First-principles data

* indium gallium selenide InGaSe2 in No. 6, ultrathin sheet, 1L: HSE06@PBE electron affinity (EA) 3.88 eV
* Mo2S3Se in No. 8, ultrathin sheet, 4L: HSE06@PBE calculated band gap 0.84 eV [measured: Mo2S3Se (alloy, P63/mmc): optical gap 1.79 eV (1 layer, photoluminescence)]
* Sc5AlN6 in P31m: PBEsol enthalpy of formation -1.80 eV/atom
* hexagonal Y2O3 in No. 164: r2SCAN+D3(BJ)-ATM harmonic mean of the directional hole effective masses 0.952 mₑ
* niobium tungsten sulfide NbWS4 in No. 8, ultrathin sheet, 1L: PBE density of states within about 0.2 eV of the Fermi energy 0.479 states/eV per atom
* Mn-Co compound MnCo2 in No. 164, (0001) surface, 11.9 Å thick layer: PBE (remark: doubtful) DOS at the Fermi level 1.589 states/eV per atom
* gold copper antimonide AuCuSb in No. 25, neutral point defect V_Sb (next to 6 Au and 3 Cu), supercell size: 24 atoms, reference: pure elements: PBE (remark: doubtful: it includes the strain energy of another functional's geometry) E_f 0.48 eV
* Sb2SeSTe in No. 10, point defect Hg_Sb (next to 2 S, 1 Se and 3 Te), doped with 6.25% mercury: LAK calculated widest band gap in the vicinity of the Fermi level 0.729 eV, calculated ε(lowest unoccupied) − ε(highest occupied) 0.000 eV